cadmium oxide in R3m / PBEsol / atomic volume: 16.3 Å³/atom; vs experiment: CdO (Fm-3m): volume = 12.95 Å³/atom (diffraction)
Sn₂PbSSeTe in I4mm / GAM / atomic volume: 33.3 Å³/atom
Zr₂NiAs₄ in P4̄m2 / r2SCAN / atomic volume: 17.9 Å³/atom
SrMg₂N₂ in P3̄m1 / r²SCAN0 / atomic volume: 14.1 Å³/atom
VFe₄AlSi₂ in R3̄m, -0.75% (101̄0) biaxial strain / SevenNet-l3i5 (machine-learned potential) / atomic volume: 11.0 Å³/atom
MgZnO₂ in P6̄m2, P = 4 GPa / PBEsol+D3(BJ) / atomic volume: 10.7 Å³/atom
K₂TeCl₄ in I4/mmm / r2SCAN / atomic volume: 31.3 Å³/atom
In₃NAs₂ in Imm2 / PBEsol / atomic volume: 23.2 Å³/atom
NaCl-type barium polonide / PBEsol / atomic volume: 44.4 Å³/atom
TiRhGa in P63/mmc / HSE06 / atomic volume: 14.4 Å³/atom
Sr₂HfSe₄ in I4/mmm / r2SCAN / atomic volume: 29.5 Å³/atom
Sr₂AsPS₆ in R3 / HSE06+D3(BJ) / atomic volume: 24.3 Å³/atom
YBiV₂O₈ in I4̄m2 / PET-OMat-S (machine-learned potential) / atomic volume: 14.3 Å³/atom
V₃Mo₅ in P4/mmm, -1% (001) biaxial strain / r2SCAN / atomic volume: 14.5 Å³/atom
MgTlBiCl₆ in P312, -2.4% (112̄0) biaxial strain / r2SCAN / atomic volume: 30.4 Å³/atom
ScTl2InCl6 in R3, -3% uniaxial strain along [1-100] / PBEsol / atomic volume: 30.5 Å³/atom
ZrCu2Ga in Fm-3m, -2.25% uniaxial strain along [111] / HSE06 / atomic volume: 14.8 Å³/atom
BaPdGe₃ in I4mm / MACE-MPA-0 (machine-learned potential) / atomic volume: 22.5 Å³/atom
CaPdGa2Ge in I4mm / SOGGA11 / atomic volume: 20.5 Å³/atom
Na₄Sn₂Se₃STe₂ in P1 / HSE06 / atomic volume: 34.3 Å³/atom
SiSn in Imm2, -4.5% uniaxial strain along [001] / GFN1-xTB (tight binding) / atomic volume: 28.3 Å³/atom
BaSr₄O₅ in C2/m / PBEsol / atomic volume: 17.6 Å³/atom
V3Te in Pm-3m / MACE-MPA-0 (machine-learned potential) / atomic volume: 15.1 Å³/atom
InBr₂I in P6₃/mmc / AM05 / atomic volume: 48.9 Å³/atom
KZnHgAlS₄ in C2 / r2SCAN / atomic volume: 23.9 Å³/atom
MgBe₃Se₄ in P4̄3m / PET-OMAD-S (machine-learned potential) / atomic volume: 19.1 Å³/atom
In₅Ga₂N₇ in I4̄m2 / HSE06 / atomic volume: 14.2 Å³/atom
Cs₃KAg₂Sb₂ in Pm / r2SCAN / atomic volume: 40.6 Å³/atom
GaAlNP in P3m1, at 3 GPa / PBEsol / atomic volume: 15.0 Å³/atom
CaCl2-type platinum dioxide / AM05 / atomic volume: 10.8 Å³/atom
zinc sulfide in P3m1, +0.8% (0001) biaxial strain / SevenNet-l3i5 (machine-learned potential) / atomic volume: 20.5 Å³/atom; vs experiment: unstrained ZnS (16-layer polytype, P63mc): volume = 19.78 Å³/atom (diffraction)
BeMg₄SSe₄ in R3m / PET-OMat-S (machine-learned potential) / atomic volume: 24.2 Å³/atom